Computed values

[GFN1-xTB (tight binding)] boron phosphide (space group P6̄m2), -1% (0001) biaxial strain (remark: without LO-TO splitting): top zone-centre optical mode = 970 cm⁻¹; vs observed: unstrained BP (zinc blende, F-43m): highest zone-centre phonon 794 cm⁻¹ (300 K, Raman scattering)
[PET-OMat-S (machine-learned potential)] Sr₂TiMoO₆ (space group I4/m): atomic volume = 12.7 Å3/atom
[DFT-LDA] SnPbO₂ (space group P4mm), -4.5% (001) biaxial strain: strain energy per atom = 39.25 meV per atom, average in-plane stress (tensile positive) = -8.160 GPa
[DFT (PBEsol)] AlWCN (space group P3m1): atomic volume = 11.8 Å3/atom
[HSE06@PBE] perovskite magnesium metagermanate, uniaxial ε_[001] = +3%, ε_⊥ = 0: calculated VBM–CBM gap = 4.29 eV; vs observed: unstrained MgGeO3 (Pbca): optical gap 5.68 eV (polycrystal, 295 K, diffuse reflectance)
[RPBE] ordered FeSe₀.₅Te₀.₅, ultrathin sheet: net magnetic moment μ = 0.92 μ_B/atom
[DFT (PBE)] Pb₂TiNbO₆ (space group P4/mmm): atomic volume = 13.1 Å3/atom
[DFT (PBE)] ordered Hf₀.₅Zr₀.₅O₂ (space group I4₁/a), +2% (001) biaxial strain: calculated smallest direct gap = 4.056 eV
[DFT (PBEsol)] Ti8CN7 (space group Cmmm), +3% biaxial strain in the (001) plane: calculated VBM–CBM gap = 0.00 eV
[r2SCAN meta-GGA] Mg₄HfZrO₈ (space group C2/m): atomic volume = 11.8 Å3/atom
[DFT (PBEsol)] ordered InTe₀.₅S₀.₅ (space group Fmmm): E_f = -0.31 eV/atom
[DFT (PBEsol)] rutile TiO2 (space group P42/mnm), -3% biaxial strain in the (001) plane, other dimensions held: directional harmonic mean hole mass ⟨1/m_h*⟩⁻¹ = 1.881 m_e, strain energy per atom = 32.29 meV per atom, average in-plane stress (tensile positive) = -17.12 GPa; vs observed: unstrained TiO2 (anatase, I41/amd): hole mass 0.8 m_e (298 K)
[DFT (PBEsol)] tantalum disilicide (space group P6₂22), keeping the TaGe₂ lattice: lowest zone-centre optic mode frequency (negative when imaginary) = 95.32 cm⁻¹
[DFT-LDA] AsTe (space group Fm3̄m), +0.5% (001) biaxial strain: density of states N(E) averaged over approximately E_F ± 0.2 eV = 0.514 states/eV per atom, average Fermi velocity = 15.21 10⁵ m/s, strain energy per atom = 0.576 meV per atom, average in-plane stress (tensile positive) = 0.864 GPa
[DFT (PBE)] beta-manganese dioxide (space group P4₂/mnm): density of states N(E) averaged over approximately E_F ± 0.2 eV = 0.189 states/eV per atom, maximum local spin moment = 2.509 μ_B; vs observed: ordered moment 2.34 μB (for Mn)
[DFT (PBEsol)] SrCaRu₂O₆ (space group Amm2), uniaxial strain ε = +0.8% along [001]: unit-cell edge length a = 7.288 Å, unit-cell parameter b = 3.177 Å, c-axis lattice parameter = 9.893 Å, ρ = 6.175 g/cc, average distance from each atom to its closest neighbor = 2.069 Å, shortest O nearest-neighbour distance = 1.933 Å
[CHGNet 0.3.0 (machine-learned potential)] CdZn₂Sb₂ (space group P3̄m1): atomic volume = 25.3 Å3/atom
[DFT (PBE)] TeO3 (space group R-3c), at 5 GPa (remark: without LO-TO splitting): top zone-centre optical mode = 789 cm⁻¹
[r2SCAN meta-GGA] Hf₂MoN₃ (space group P3̄m1), under biaxial strain of +2.4% in the (0001) plane, other dimensions fixed: average distance from each atom to its closest neighbor = 2.227 Å, shortest N nearest-neighbour distance = 2.184 Å, longest N bond length in the first coordination shell = 2.344 Å
[HSE06@PBE] wurtzite cadmium sulfide: calculated smallest direct gap = 2.113 eV; vs observed: band gap 2.44 eV (hexagonal (wurtzite), powder, UV-Vis diffuse reflectance)
[HSE06 hybrid DFT] In₆PNAs₄ (space group Pmm2) (remark: doubtful: the step to a band edge, which was taken from another method's bands, may not hold here): calculated VBM–CBM gap = 0.00 eV
[r2SCAN meta-GGA] PbCdSeTe (space group R3m): E_f = -0.54 eV/atom
[DFT (PBEsol)] LiCNS (space group P6₃mc): Debye temperature (elastic) = 238.2 K
[DFT (PBEsol)] cubic potassium hexafluoromanganate(IV), keeping the Rb₂MnF₆ lattice: net magnetic moment μ = 0.33 μ_B/atom
[DFT (PBE)] MgCd2Se3 (space group P3m1): atomic volume = 28.9 Å3/atom
[PBE0] Ag3ScF2Cl4 (space group I4/mmm), on the lattice of Na3ScF2Cl4: calculated VBM–CBM gap = 4.97 eV
[AM05] CdHgS2 (space group F-43m): E − E(R3m ordering) = 0.672 meV per atom
[r²SCAN+rVV10] ScSbSeTe₂ (space group R3m), -3% (0001) biaxial strain (remark: doubtful): density of states N(E) averaged over approximately E_F ± 0.2 eV = 0.020 states/eV per atom
[DFT (PBEsol)] LuVIn (space group Fmm2): atomic volume = 20.6 Å3/atom
[PBE+D3(BJ)] Sn₂S₂SeTe (space group P3m1): ρ = 5.574 g/cc, average distance from each atom to its closest neighbor = 2.705 Å, unit-cell edge length a = 3.793 Å, c-axis lattice parameter = 12.15 Å, average of the 6 shortest interatomic distances from the Sn site = 2.724 Å
[DFT (PBE)] La₃Co₄In₄ (space group C2/m): unit-cell edge length a = 15.51 Å, unit-cell parameter b = 4.792 Å, c-axis lattice parameter = 6.689 Å, ∠(a, c) of the conventional cell = 105.3 deg
[optB86b-vdW] tantalum (space group Im3̄m): density of states N(E) averaged over approximately E_F ± 0.2 eV = 1.335 states/eV per atom, average Fermi velocity = 6.001 10⁵ m/s